First-principles data

Within GGA-PBE, Al7As3PSb3 [P1] is found to have a theoretical smallest valence-to-conduction band gap at the same k-point of 1.525 eV.

Within PBE0, AlBN2 [Pmm2] (at 1.5 GPa) is found to have a theoretical smallest valence-to-conduction band gap at the same k-point of 4.548 eV.

NaInTe2 [I4/mcm] was studied in HSE06@PBE, where its theoretical smallest valence-to-conduction band gap at the same k-point equals 1.483 eV.

A 2D form of BaPbSn2F8 (barium lead tin fluoride) was studied in GLLB-SC, where its theoretical smallest valence-to-conduction band gap at the same k-point equals 7.232 eV.

YSc2Ga3N6 (yttrium scandium gallium nitride) [P3m1] was studied in mBJ, where its theoretical smallest valence-to-conduction band gap at the same k-point equals 2.185 eV.

Within r²SCAN, InGa2AlO6 [Cm] (+0.8% biaxial strain in the (001) plane) is found to have a theoretical smallest valence-to-conduction band gap at the same k-point of 2.998 eV.

ZnAl6SiN8 [Pm] was studied in GGA-PBEsol, where its theoretical smallest valence-to-conduction band gap at the same k-point equals 2.750 eV.

hexagonal diamond Si [P63/mmc] (+1.2% uniaxial strain along [1-100]) was studied in HSE06@PBE, where its theoretical smallest valence-to-conduction band gap at the same k-point equals 1.519 eV. When unstrained Si (Fd-3m) is measured, the smallest direct gap is 3.43 eV (0 K, at zone centre).

GaAlS3 (gallium aluminum sulfide) [Cc] ((001) plane strained biaxially by -1.5%) was studied in PBE+D3(BJ), where its theoretical smallest valence-to-conduction band gap at the same k-point equals 2.299 eV.

Within MS2, a 2D form of HfSnS4 (hafnium tin sulfide) is found to have a theoretical smallest valence-to-conduction band gap at the same k-point of 1.362 eV.

GeSi4C5 [R3m] (+1.5% biaxial strain in the (0001) plane) was studied in LDA, where its theoretical smallest valence-to-conduction band gap at the same k-point equals 3.105 eV.

zinc blende cadmium(II) selenide was studied in GW (G0W0 from PBE), where its theoretical smallest valence-to-conduction band gap at the same k-point equals 1.351 eV. When it is measured, the band gap is 1.7 eV (zincblende, 300 K).

Within GLLB-SC, Sn3GeO8 [C2/m] (-0.8% uniaxial deformation along [010]) is found to have a theoretical smallest valence-to-conduction band gap at the same k-point of 2.988 eV.

SnSi4 (tin silicide) [C2] was studied in HSE06@PBE, where its theoretical smallest valence-to-conduction band gap at the same k-point equals 1.619 eV.

barite-type lead(II) chromate was studied in GGA-PBEsol, where its theoretical smallest valence-to-conduction band gap at the same k-point equals 1.899 eV. In the lab, PbCrO4 (P21/c) shows a band gap of 2.3 eV.

perovskite KMgF3 [Pm-3m] (+3% biaxial strain in the (001) plane) was studied in GW (G0W0 from LDA), where its theoretical smallest valence-to-conduction band gap at the same k-point equals 11.63 eV.

Within HSE, magnesium germanium nitride (MgGeN2) [P3m1] is found to have a theoretical smallest valence-to-conduction band gap at the same k-point of 1.450 eV. As measured, MgGeN2 (Pna21) has a band gap of 4.28 eV (film, optical transmittance).

Al2PAs [R3m] (+3.6% biaxial strain in the (0001) plane, other dimensions held) was studied in GW (G0W0 from PBE), where its theoretical smallest valence-to-conduction band gap at the same k-point equals 2.445 eV.

Within GW (G0W0 from PBE), B1 zinc monoxide ((110) plane strained biaxially by -1%) is found to have a theoretical smallest valence-to-conduction band gap at the same k-point of 2.969 eV. In experiments on unstrained ZnO (P63mc), the band gap is 3.35 eV (300 K).

Within HSE, cubic PbTiO3 [Pm-3m] (started as Pm-3m) is found to have a theoretical smallest valence-to-conduction band gap at the same k-point of 2.730 eV.

Within rev-vdW-DF2, PtBrCl [Cc] is found to have a theoretical smallest valence-to-conduction band gap at the same k-point of 1.158 eV.

Sc3AlO6 (scandium aluminum oxide) [R3] was studied in WC, where its theoretical smallest valence-to-conduction band gap at the same k-point equals 4.378 eV.

Within PBE+D3, SiGe5N8 [Pm] (+1.6% biaxial strain in the (001) plane) is found to have a theoretical smallest valence-to-conduction band gap at the same k-point of 2.395 eV.

zirconium(IV) silicate (ZrSiO4) [Cmmm] was studied in GGA-PBE, where its theoretical smallest valence-to-conduction band gap at the same k-point equals 1.487 eV.